Computed values

Crystal, Symmetry, System, Theory, Remark, Result, experiment
orthorhombic Ge2SSe, Pmc2_1, "2D sheet, 1 layer thick", rev-vdW-DF2, -, conduction band minimum below the vacuum level 3.5 eV, -
trigonal Ge2SbGaTe5, P3m1, "Mg_Ga defect, 1 out of 4", rev-vdW-DF2, -, average DOS within approximately ±0.4 eV of the Fermi level 0.330 states/eV per atom, -
trigonal selenium, P3_221, "Cu_i (q = 0) defect, 27-atom cell, chemical potentials of the pure elements", PET-OMat-S+D3(BJ) (machine-learned potential), -, energy of formation 0.9 eV, -
hexagonal VMoS2Se2, P-6m2, "Mo_V (q = 0) defect, 24-atom supercell", PBE+D3(BJ), -, average DOS within approximately ±0.4 eV of the Fermi level 0.333 states/eV per atom; spin polarisation in the vicinity of the Fermi level -6.87 %; total magnetization of the cell 1.116 Bohr magnetons; highest spin magnetic moment among all atomic sites 0.333 Bohr magnetons, -
monoclinic Al6As4SbP, Cm, -, PBE+D3(BJ), doubtful: it includes the strain energy of another functional's geometry, heat of formation -0.4 eV/atom, -
monoclinic intermetallic Fe9CoPt2, P2/m, "Mn_Fe defect (site 4 of 6), 11.1% Mn doping", DFT (PBEsol), -, average DOS within approximately ±0.4 eV of the Fermi level 0.838 states/eV per atom; spin polarisation in the vicinity of the Fermi level -22.53 %; total magnetization of the cell 27.01 Bohr magnetons; highest spin magnetic moment among all atomic sites 2.980 Bohr magnetons, -
α-copper indium diselenide (110) surface, -, slab thickness = 8.3 Å, DFT (PBE), -, IP 5.0 eV, "CuInSe2 (I-42d): ionisation energy = 5.65 eV (single crystal, (011) face, photoelectron spectroscopy)"
trigonal Si2CGe (11-20) surface, P3m1, slab thickness = 3.4 Å, DFT (PBE), -, average DOS within approximately ±0.2 eV of the Fermi level 0.122 states/eV per atom, -
orthorhombic intermetallic Ag2CuSn (100) surface, Pmn2_1, slab thickness = 9.2 Å, PBE+rVV10L, doubtful: it includes the strain energy of another functional's geometry, γ_surf 0.8 J/m^2, -
HfNbSnS6, P3m1, "Se substituting for S (site 5 of 6), 1 in 24", DFT (PBE), doubtful: it includes the strain energy of another functional's geometry, substitutional energy 0.2 eV, -
tetragonal zinc indium gallium telluride ZnInGaTe4, I-4, -, DFT (PBEsol), -, compression modulus 33 GPa, -
AlB3P4, C2/m, -, rVV10, -, average DOS within approximately ±0.4 eV of the Fermi level 0.089 states/eV per atom, -
Ge2SiC, P3m1, "(11-20) surface, 7.1 Å film", DFT (PBE), doubtful: it includes the strain energy of another functional's geometry, γ_surf 0.4 J/m^2, -
orthorhombic PdNiGeSi (110) surface, Pmm2, slab thickness = 4.6 Å, DFT (PBEsol), -, mean nearest-neighbour (NN) spacing 2.417 angstrom; film thickness measured between the outermost atomic centers 2.593 angstrom; shortest interatomic distance 2.366 angstrom, -
monoclinic ScInGe2O7, C2, -, DFT (PBE), -, average electron effective mass 0.37 m₀, -
orthorhombic manganese cobalt boride MnCoB2 (100) surface, Pmn2_1, slab thickness = 4.5 Å, DFT (PBE), -, net spin moment 0.6 μ_B/atom, -
rhombohedral Zn3GeO4, R3m, -, DFT (PBE), -, calculated smallest valence-to-conduction band gap at the same k-point 0.804 eV, -
2H-silver gallium oxide, P6_3/mmc, "N_O defect, 6.25% N doping", HSE06+D3(BJ), doubtful, total magnetization of the cell 0.500 Bohr magnetons; highest spin magnetic moment among all atomic sites 0.147 Bohr magnetons, -
tetragonal intermetallic Au2CuSn (110) surface, P4mm, slab thickness = 10.1 Å, PET-OMAD-S (machine-learned potential), -, γ_surf 0.6 J/m^2, -
orthorhombic scandium aluminum nitride Sc2AlN3, Immm, -, mBJ, -, average electron effective mass 0.43 m₀, -
trigonal lanthanum yttrium oxide La3YO6 (11-20) surface, P3m1, slab thickness = 5.8 Å, r2SCANh, -, conduction band minimum below the vacuum level 0.8 eV, -
hexagonal Na6SbBi (11-20) surface, P-6m2, slab thickness = 5.4 Å, DFT (PBEsol), -, IP 2.9 eV, -
trigonal CdZn2S2Se (11-20) surface, P3m1, slab thickness = 5.9 Å, PET-OMat-S+D3(BJ) (machine-learned potential), -, γ_surf 0.5 J/m^2, -
monoclinic GeSiO4 (001) surface, P2_1, slab thickness = 7.0 Å, DFT (PBEsol), -, γ_surf 1.6 J/m^2, -
delta-tungsten mononitride, -, -, DFT (PBE), -, heat of formation -0.1 eV/atom, "formation enthalpy = -24.5 kJ/mol (δ, WC-type, 298 K)"
trigonal gallium aluminum nitride Ga3AlN4, P3m1, -, DFT (PBE), -, calculated largest eigenvalue gap in the neighborhood of the Fermi level 2.329 eV; calculated HOMO-LUMO gap 2.329 eV, "Ga3AlN4 (alloy, P63mc): band gap = 3.95 eV (film, 106 nm, 300 K, spectroscopic ellipsometry)"
trigonal Ga2AlP2Sb (11-20) surface, P3m1, slab thickness = 6.1 Å, DFT (PBE), -, IP 5.1 eV, -
trigonal Al3N2As (11-20) surface, P3m1, slab thickness = 6.5 Å, PET-OMAD-S (machine-learned potential), -, γ_surf 0.6 J/m^2, -
W2SSe3, P3m1, "neutral S vacancy, 24-atom cell", DFT (PBE), -, calculated largest eigenvalue gap in the neighborhood of the Fermi level 0.450 eV; calculated HOMO-LUMO gap 0.450 eV, -
AgCuZn3, P3m1, -, DFT (PBE), -, softest optical mode frequency at q = 0 (negative if unstable) 52.11 cm⁻¹, -
monoclinic tantalum tin selenide TaSnSe4, P2/m, "2D sheet, 1 layer thick", rev-vdW-DF2, -, calculated band gap 0.0 eV, -
hexagonal sodium molybdenum selenide NaMo3Se3, P6_3/m, "Ca_Na defect, 1 out of 4", PET-OMAD-S+D3(BJ) (machine-learned potential), -, substitutional energy -1.4 eV, -